| crystal | symmetry | case | functional | remark | result | lab value |
|---|---|---|---|---|---|---|
| V2P3O10 | P2_1/m, No. 11 | - | DFT-HSE06 | without scattering by spins | direction-averaged LTC in the isotopically pure limit at room temperature (phonon BTE at the HSE06 level) 8.06 W m-1 K-1 | - |
| BaIn2As2 | P2/m | - | AMSET without the carriers' screening of phonons (r2SCAN's bands fitted to HSE06's, with spin-orbit coupling) | - | relative contribution of polar optical phonons to electron scattering in the pure crystal at 600 K 97 %; AMSET peak σS² along the most favourable axis divided by σS² along the least favourable axis at equal n-type doping and 600 K 4.7; AMSET power factor at 600 K and optimal electron doping along the most favourable axis 9.0 μW/(cm K²); electrical conductivity σ calculated with AMSET for 10¹⁹ cm⁻³ electron doping at 600 K 253 S/cm; electron drift mobility μ computed using AMSET at a carrier density of 10¹⁹ cm⁻³ and 600 K 158 cm² V⁻¹ s⁻¹ | - |
| Ba3GaN3 | P63/m | - | DFT-r2SCAN | - | total magnetic moment per atom 0.00 μB per atom | - |
| intermetallic RuBe4 | Cmcm, No. 63 | - | DFT-PBEsol | - | mean atomic volume 9.0 Å^3/atom | - |
| Ho2SeS2 | Immm, No. 71 | - | r2SCAN, Reuss's bound at 300 K | - | bulk modulus (Reuss bound) at room temperature calculated with r²SCAN 53.8 GPa | - |
| intermetallic Co2ZnSn | Fm-3m, No. 225 | - | r2SCAN+rVV10 | - | maximum local magnetic moment 0.87 μ_B; magnetisation μ0M 0.00 T; Fermi-level spin polarization magnitude 0.00 %; energy advantage of parallel spin alignment over the best alternative arrangement -31 meV per magnetic atom | - |
| SrZnPF | P4/nmm, No. 129 | - | DFT-HSE06 | - | mean atomic volume 18.4 Å^3/atom | volume 18.31 Å³/atom (diffraction) |
| intermetallic Pd2Ag2Zn | I4/mmm, No. 139 | - | r2SCAN, from the optical spectrum | - | Drude plasma energy ħω_p 6.96 eV | - |
| intermetallic MoIr2 | Immm, No. 71 | - | DFT-r2SCAN | - | modulus of elasticity in shear 189 GPa; Young's modulus of elasticity 481 GPa | - |
| lithium palladium boride (Li2Pd3B) | P4_332, No. 212 | - | DFT-r2SCAN | - | mean atomic volume 12.9 Å^3/atom | volume 12.83 Å³/atom (diffraction) |
| barium niobium oxide (Ba3Nb16O23) | Cmmm, No. 65 | - | DFT-r2SCAN | - | modulus of elasticity in shear 108 GPa; Young's modulus of elasticity 273 GPa | - |
| calcium ferrite-type CaAl2O4 | Pnma | - | r2SCAN, of the electrons alone, at long wavelengths | - | birefringence Δn 0.013; index of refraction 1.826 | CaAl2O4 (P21/c): size of the birefringence 0.02 (single crystal, at 589 nm), refractive index 1.643 (at 589 nm, single value) |
| (010)-oriented Sr4GaON3 surface | Pbca, No. 61 | - | DFT-r2SCAN | - | ionization potential 2.30 eV | - |
| CsCl-type MgRh | Pm-3m, No. 221 | - | G0W0 from r2SCAN | - | excited-electron lifetime at 2 eV from one-shot GW 5.9 fs; electron inelastic mean free path λ at 2 eV in the G0W0 approximation 4.4 nm; electron inelastic mean free path λ at 5 eV in the G0W0 approximation 1.6 nm; hot-hole lifetime at 2 eV (G0W0) 2.1 fs; hole IMFP at 2 eV (G0W0) 0.7 nm | - |
| intermetallic Ca4Bi3 | I-43d, No. 220 | - | r2SCAN+rVV10 | - | enthalpy of formation -1.04 eV atom⁻¹ | - |
| Be4Te3Se | I-42m, No. 121 | temperature: 300 | DFT-r2SCAN | - | lattice thermal conductivity κL in the c direction at room temperature from the phonon BTE with the r2SCAN functional 38.99 W m-1 K-1; relative increase in r²SCAN κ_lat at room temperature on removing phonon-isotope scattering 45.47 % | - |
| zinc vanadium nitride (Zn2VN3) | Cmc2_1, No. 36 | - | HSE06, without spin-orbit coupling | - | theoretical bandgap of the photodiode absorber 2.35 eV | - |
| Mg3SnO | Pm-3m | (111) surface | DFT-r2SCAN | - | E_vac − EF 4.08 eV | - |
| K2MgGeTe4 | I-42m | - | r2SCAN+rVV10 | - | mean atomic volume 32.5 Å^3/atom | - |
| Ca6Pt5 | Immm | - | DFT-r2SCAN | - | mean atomic volume 22.7 Å^3/atom | - |
| barium gold nitride (Ba8AuN4) | R-3m, No. 166 | - | r2SCAN+rVV10 | - | enthalpy of formation -0.66 eV atom⁻¹ | - |
| ThCr2Si2-type SrPd2Sb2 | - | - | DFT-r2SCAN | - | enthalpy of formation -0.81 eV atom⁻¹ | - |
| Hf3ZnO | Cmcm | - | the Boltzmann equation for a metal (on r2SCAN's electron-phonon coupling, with PBEsol's spin-orbit correction) | - | electronic mean free path ℓ at room temperature from r²SCAN, with any spin–orbit coupling correction included 3.4 nm; resistivity due to electron-phonon scattering at room temperature 47.96 μΩ·cm; r2SCAN resistivity of a square wire of width 8 nm at room temperature, including any spin-orbit correction 30.1 μΩ·cm; τ_Drude (300 K, r2SCAN, SOC-corrected where applicable) 7.3 fs; resistivity along the most resistive direction divided by that along the least resistive (r²SCAN, any spin-orbit correction included) 5.21; phonon-limited resistivity at room temperature along the most conductive direction (r2SCAN, with any spin-orbit correction) 24.67 μΩ·cm | - |
| yttrium molybdenum carbide (Y2Mo2C3) | C2/m, No. 12 | - | isotropic Eliashberg theory in r2SCAN | - | superconducting transition temperature from isotropic Eliashberg theory 0.0 K | - |
| Lu2Pd3Ga | P-3m1 | - | DFT-r2SCAN | - | total magnetic moment per atom 0.00 μB per atom | - |
| Sc4TeS5 | C2/m, No. 12 | - | DFT-r2SCAN | - | modulus of elasticity in shear 32 GPa; Young's modulus of elasticity 79 GPa | - |
| TlAs3O8 | P-3 | (0001) surface | DFT-r2SCAN | may be polar | E_surf 1.07 J/m^2 | - |
| gamma-Ag2WO4 | Fd-3m | gap: HSE06, wavelength: 589, thickness: 500 | DFT-r2SCAN | - | theoretical Kane energy at the minimum direct band gap 0.00 eV | - |
| full-Heusler Co2FeGa | - | - | r2SCAN+DMFT at 600 K with a fixed double counting, paramagnetic, with an assumed rate for phonons | - | electrical resistivity ρ of the paramagnetic phase at 600 K from DMFT 201 μΩ·cm; Seebeck coefficient S of the paramagnetic phase at T = 600 K from DMFT -18 μV/K | - |
| AgNb2Te4 | Pm | - | r2SCAN+rVV10, with independent particles | - | imaginary refractive index k of the film at 248 nm 2.45; n (film, λ = 248 nm) 2.32 | - |
| lithium iron vanadium oxide (Li3FeV4O12) | C2, No. 5 | - | r2SCAN+U, with HSE06's ε∞ | - | wavenumber of the highest vibrational mode at the Brillouin zone center with TO–LO splitting 973 1/cm; highest principal index of refraction 2.14 | - |
| strontium zirconium oxide (Sr6ZrO8) | Fm-3m, No. 225 | - | MPB, on r2SCAN with the gap of HSE06 | - | shortest wavelength with anomalous dispersion in a waveguide 678 nm | - |